[DFT (r2SCAN)] TiNiAg (space group I4mm), Al substituting for Ni, 1 in 9: substitution energy = 0.44 eV
[BLYP] KNaTeBr6 (space group P312), neutral Br interstitial (Br(i)), 27-atom supercell: net spin moment of the cell = 1 μB, largest spin moment on one atom = 0.393 μB
[r2SCAN+D3(BJ)-ATM] SrHfV2O8 (space group P-3m1), neutral vanadium interstitial, 36-atom supercell, elemental reference states: defect formation energy = 1.03 eV
[MACE-MPA-0 (machine-learned potential)] Nb4AlB (space group P4/mcc): lowest optical phonon at the zone centre (negative if imaginary) = 46.43 cm⁻¹
[hybrid DFT (HSE06)] Cr2GaN (space group R3m), (11-20)-oriented surface, slab thickness = 8.5 Å: calculated band gap = 0.00 eV
[DFT (r2SCAN)] CaGaI3 (space group C2/m), (1 1 0)-oriented surface, slab thickness = 6.5 Å: ionization energy = 6.22 eV
[r2SCAN+D3(BJ)-ATM] zircon ScVO4, (1 1 0)-oriented surface, slab thickness = 4.8 Å: calculated smallest direct gap = 3.228 eV; vs observed: bulk ScVO4 (I41/amd): optical gap 3.49 eV (77 K, lowest band of the luminescence excitation spectrum)
[DFT (PBEsol)] Y4PtGa3 (space group Cm), neutral Ga interstitial (Ga(i)), 32-atom supercell, elemental reference states (remark: doubtful: it relaxed to a cell whose proportions differ from the given one's by over 8%): defect formation energy = 0.47 eV
[hybrid DFT (HSE06)] ScCoC2 (space group P4/nmm), (1 0 0)-oriented surface, slab thickness = 8.3 Å (remark: doubtful: it includes the strain energy of another functional's geometry): surface energy = 2.34 J/m2
[DFT (r2SCAN)] Co2NiCu2 (space group R-3m), (10-11)-oriented surface, slab thickness = 8.5 Å: density of states within about 0.2 eV of the Fermi level = 0.770 states/eV per atom, spin polarisation near the Fermi level = -63.53 %, largest spin moment on one atom = 2.059 μB
[PBEsol+D3(BJ)] CaTlTeI, Br atom occupying an I lattice site (Br(I)) in a sheet, 1 in every 9 substituted (remark: doubtful: it includes the strain energy of another functional's geometry): substitution energy = -0.45 eV
[DFT (PBEsol)] BaCaPtAl (space group R3m): bulk modulus = 24 GPa
[HSE12s] La3Ir3Ga2 (space group Cmcm), (010) surface, 11.8 Å film (remark: doubtful: it includes the strain energy of another functional's geometry): surface energy = 0.87 J/m2
[WC] Sc2AsPO6 (space group R3m) (remark: doubtful): mean electron mass = 2.30 m_e
[DFT (PBEsol)] CdIn2Se4 (space group I-42m), neutral In vacancy (V(In)) (site 2 of 2), 28-atom supercell: net spin moment of the cell = 1 μB, largest spin moment on one atom = 0.215 μB
[hybrid DFT (HSE06)] SrPb3Sb2O (space group Imm2): calculated band gap = 0.17 eV